Computed values

HISS run on ordered Cd0.75Zn0.25O (P-43m), (110) plane strained biaxially by -1% finished: volume = 14.7 Å^3/atom
DFT-HSE06 run on CuZn2Ga (P63/mmc), on the lattice of RhZn2Ga finished: calculated VBM–CBM gap = 0.00 eV
GFN1-xTB (tight binding) run on 1T-NbSe2, uniaxial strain ε = +0.75% along [1-100] (remark: without LO-TO splitting) finished: highest phonon wavenumber at q = 0 (without LO–TO splitting) = 272 1/cm
AM05 run on MoGa3 (Pm-3m) finished: net magnetization = 0.22 Bohr magnetons per atom
DFT-r2SCAN run on LiZnBO3 (P-1) finished: static dielectric constant ε0 = 10.4
DFT-HSE06 run on Cd3Hg2Zn3S8 (P3m1), -3% biaxial strain in the (0001) plane finished: volume = 22.6 Å^3/atom
r²SCAN+SOC run on HfCuSi2 (P4/nmm), (001) plane strained biaxially by +1.2% finished: volume = 15.2 Å^3/atom
DFT-HSE06 run on Ge2N2O (Cmc21) finished: volume = 13.9 Å^3/atom [measured: volume 13.68 Å³/atom (diffraction)]
DFT-HSE06 run on Nb2Cr3Mo (R-3m), +0.5% biaxial strain in the (0001) plane finished: DOS near EF (about ±0.2 eV) = 0.589 states/eV per atom, strain energy per atom = 0.800 meV atom⁻¹, average of the two in-plane principal stresses (tension taken as positive) = 1.681 GPa
PET-OMat-S (machine-learned potential) run on Ca6ZrS8 (Fm-3m) finished: lowest zone-center optical phonon frequency (negative if imaginary) = 102.5 1/cm, Tr(κL)/3 at 300 K = 4.919 W/m-K, average κL at 300 K (isotopically pure) = 4.997 W/m-K
SCAN+rVV10 run on Cu2GeSe3 (Cc) (remark: doubtful: the gap is so narrow that the bands may be crossed or inverted) finished: calculated VBM–CBM gap = 0.07 eV [measured: band gap 0.81 eV (300 K, optical absorption edge)]
DFT-r2SCAN run on ordered Mg0.5Cd0.5S0.5Se0.5 (R3m), (0001) plane strained biaxially by -1.5% (remark: without LO-TO splitting) finished: highest phonon wavenumber at q = 0 (without LO–TO splitting) = 320 1/cm
DFT-r2SCAN run on CoPdCu2N (P4/mmm), -4.5% (001) biaxial strain, out-of-plane dimension fixed finished: net magnetization = 0.36 Bohr magnetons per atom
DFT-r2SCAN run on TiNb2V (F-43m) finished: formation energy = 0.09 eV per atom
PBEsol+D3(BJ) run on rock-salt CdO, (001) plane strained biaxially by +2.4% finished: volume = 13.0 Å^3/atom [measured: unstrained CdO (Fm-3m): volume 12.94 Å³/atom (diffraction)]
DFT-PBEsol run on Zn4InGaO7 (P63/mmc), (0001) plane strained biaxially by +1.2% finished: volume = 11.9 Å^3/atom